Simulation summary

VOCl in #59, +0.75% isotropic strain within the (001) plane / r²SCAN+rVV10 / total magnetic moment per atom: 0.67 μB/atom
CuSnF$_6$ in #148, uniaxially strained by +2% along [0001] / DFT-PBE / total magnetic moment per atom: 0.12 μB/atom
MoSnS$_4$ in #65, constrained to the VSnS$_4$ lattice / DFT-PBE / total magnetic moment per atom: 0.15 μB/atom
FePtPdNi in Cmmm, -0.75% biaxial strain in the (001) plane / DFT-PBE / total magnetic moment per atom: 1.06 μB/atom
Cu2MnGaSe4 in I-4, -0.5% uniaxial strain along [001] / DFT (LDA) / total magnetic moment per atom: 0.50 μB/atom
TaMn2 in P63/mmc, -2% biaxial strain in the (10-10) plane / DFT-PBEsol (remark: doubtful) / total magnetic moment per atom: 0.00 μB/atom
V$_3$CrO$_8$ in #12, +3% biaxial (100) strain at constant perpendicular cell length / DFT-PBE / total magnetic moment per atom: 0.42 μB/atom
CaMn$_2$B$_2$O$_6$ in #140 / DFT (r2SCAN) / total magnetic moment per atom: 0.00 μB/atom
MnFeF$_4$ in #65 / DFT-PBEsol / total magnetic moment per atom: 0.17 μB/atom
RuCoCuAl$_3$ in #38, uniaxially strained by -2.4% along [100] / DFT-PBE / total magnetic moment per atom: 0.05 μB/atom
Cr2OSI2 in Pmm2, at 3 GPa / DFT (LDA) / total magnetic moment per atom: 1.00 μB/atom
MnCo in #221 / DFT-PBEsol / total magnetic moment per atom: 2.00 μB/atom
Sr$_3$ZrRuO$_7$ in #107 / DFT-PBEsol / total magnetic moment per atom: 0.16 μB/atom
RbFeF$_3$ in #221 / DFT-PBEsol (remark: not the ground state) / total magnetic moment per atom: 0.00 μB/atom [lab value: RbFeF3 (phase not stated): saturation moment per atom = 0.103 μB (1.46 K, weak spontaneous moment)]
awaruite (Ni$_3$Fe) / DFT-PBE / total magnetic moment per atom: 1.19 μB/atom [lab value: saturation moment per atom = 1.183 μB (magnetic induction)]
CoF2 in P42/mnm / PBEsol+U / total magnetic moment per atom: 0.00 μB/atom